Computed values

* KCdSb (P4/nmm, tetragonal), neutral point defect V_Cd, 24-site supercell: r2SCAN meta-GGA mean radial displacement of the defect's first coordination shell (positive outward) 0.017 Å, maximum atomic displacement in the host lattice 0.130 Å
* TiRuSi (Pnma, orthorhombic), (001) surface, 14.5 Å thick film: DFT (PBE) N(E) within ~0.2 eV of EF 0.821 states/eV per atom
* Mg2CdZnO4 (P4/mmm), neutral O vacancy (next to 2 Cd and 4 Mg), 32-atom cell, from the pure elements: SevenNet-l3i5+D3(BJ) (machine-learned potential) ΔEf 4.20 eV
* GaAl4Sb5 (Cm, monoclinic), neutral point defect Sb_Ga, relative to the pure elements, supercell of 50 atoms: PET-OMAD-S (machine-learned potential) ΔEf 1.07 eV
* LaSbTe (P4/nmm, tetragonal), neutral point defect Te_i, 24-site supercell: DFT-LDA (remark: doubtful) N(E) within ~0.4 eV of EF 0.360 states/eV per atom
* wurtzite indium monoarsenide (P63mc, hexagonal), (10-10) surface, 14.9 Å thick film: HSE06 hybrid DFT electron affinity χ 4.16 eV [expt.: InAs (F-43m): electron affinity = 4.9 eV]
* YNbO4 (P21): DFT (PBEsol) B0 148 GPa
* Fe2CoPd (P4/mmm, tetragonal), (110) surface, 3.8 Å thick film: DFT (PBEsol) magnetization M 2.00 μ_B/atom
* InAl2As3 (P3m1, trigonal), (11-20) surface, 6.2 Å thick film: DFT (PBEsol) ionization potential (IP) 5.25 eV
* GeSiC2 (R3m, rhombohedral), neutral point defect V_C (next to 3 Ge and 1 Si), relative to the pure elements, supercell of 28 atoms: DFT (PBE) ΔEf 3.20 eV
* TiAgAl2 (P4/mmm, tetragonal): DFT (PBEsol) a-axis lattice constant 2.872 Å, c lattice constant 7.683 Å, ρ 5.496 g/cm^3, avg. NN distance rNN 2.792 Å, shortest interatomic distance 2.789 Å
* Ta2MoSi6 (C222, orthorhombic), (001) surface, 13.1 Å thick film: DFT (PBEsol) avg. NN distance rNN 2.540 Å, film thickness measured between the outermost atomic centers 10.94 Å, shortest interatomic distance 2.517 Å